DFT results

crystal	space group	case	theory	remark	result	measured
ordered In0.25Ga0.75N	P-4m2, No. 115	+1.2% biaxial strain parallel to (001)	SevenNet-l3i5 (machine-learned potential)	-	volume 13 Å³ per atom	-
Cd3Mg2SeTe4	Cm, No. 8	-	PBEsol	-	calculated smallest direct gap 0.998 eV	-
YScInN3	C2/m	-	WC	-	mean electron effective mass 0.39 electron masses	-
corundum-type indium(III) oxide	-	-	mBJ	-	calculated smallest direct gap 3.196 eV	In2O3 (bixbyite, Ia-3): band gap 2.93 eV
L11 CuNi	R-3m, No. 166	-	PBE	-	mean Fermi velocity 3.362 10⁵ m/s	-
Ni3Fe2	P-3m1, No. 164	-3% biaxial strain parallel to (0001)	PBE	doubtful: the run may have ended in a false, metastable or unconverged electronic or spin state	lattice constant c 20.62 Å; density 9.033 g/cm³; mean distance to the nearest neighbour 2.419 Å; longest distance from Ni to its first shell of neighbours 2.524 Å; strain normal to the (0001) plane -0.079 %	-
NbMoPt2	Pm	+2% biaxial strain in the (001) plane	PBE	-	calculated band gap 0.0 eV	-
wurtzite indium phosphide	P63mc, No. 186	-	HSE06	-	calculated band gap 1.6 eV	InP (P63mc): band gap 1.42 eV (nanostructure, 300 K, photoluminescence)
kesterite silver zinc tin sulfide	-	-	PBE0@PBE	-	calculated smallest direct gap 2.315 eV	-
FeLi2As2O7	P-1, No. 2	-	PBE+U	-	net magnetic moment 0.3 μB per atom	-
TiCu2Cs2Se4	P42/mcm, No. 132	pressure: 1.5 GPa	r2SCANh	-	calculated smallest direct gap 2.430 eV	-
AlIn2ScO6	P-6m2, No. 187	-	MACE-MPA-0+D3(BJ) (machine-learned potential)	-	elastic constant C44 82.10 GPa; Poisson's ratio (Hill average) 0.316; longitudinal speed of sound in a polycrystal 6.865 km/s; transverse speed of sound in a polycrystal 3.564 km/s; elastic Debye temperature 518.0 K	-
NbSiC2	P3m1, No. 156	-	PBE	-	formation energy 0.1 eV per atom	-
InAgLi4Ge2	R-3m, No. 166	-	PET-OMat-S (machine-learned potential)	-	formation energy -0.3 eV per atom	-
zinc-blende gallium antimonide	F-43m, No. 216	-	PBE0	-	calculated smallest direct gap 1.443 eV	band gap 0.67 eV (298 K)
boron phosphide (BP)	F-43m, No. 216	fixed BAs cell	SCAN	-	calculated smallest direct gap 3.596 eV	BP (F-43m): smallest direct gap 4.25 eV (film, photo- and electroreflectance)
rhombohedral LaAlO3	R-3c	+3% biaxial strain in the (11-20) plane	GW (G0W0@PBEsol)	-	calculated band gap 4.8 eV	unstrained LaAlO3 (R-3c): band gap 5.6 eV (single crystal, optical measurement)
HfTi3O8	C222	at 12 GPa	PBEsol	-	lattice constant a 5.367 Å; lattice constant b 9.422 Å; lattice constant c 5.377 Å; density 5.497 g/cm³; mean distance to the nearest neighbour 1.912 Å; shortest distance from O to its first shell of neighbours 1.882 Å	-
VYAs2	P4/mmm, No. 123	+1.5% biaxial strain parallel to (001)	PBEsol	-	calculated band gap 0.0 eV	-
δ′-Al3Li	Pm-3m, No. 221	uniaxially strained by +1.5% along [111]	CHGNet 0.3.0 (machine-learned potential)	-	energy relative to the unstrained cell 0.613 meV/atom; uniaxial stress, positive in tension 0.821 GPa	-
ordered Sn0.75Ge0.25O	Cm, No. 8	uniaxially strained by +2% along [001]	PBE	-	calculated band gap 0.5 eV	-
Fe2AsO5	Imma	-	CHGNet 0.3.0 (machine-learned potential)	-	lowest optical phonon at the zone centre (negative if imaginary) -72.74 cm⁻¹	-
Zr2HfGeO8	P-4m2, No. 115	-	PBE	-	hole mass (harmonic mean over directions) 1.432 m_e	-
zinc-blende ZnO	-	-	GW (G0W0@PBE)	-	calculated band gap 1.7 eV	band gap 3.27 eV (zinc blende)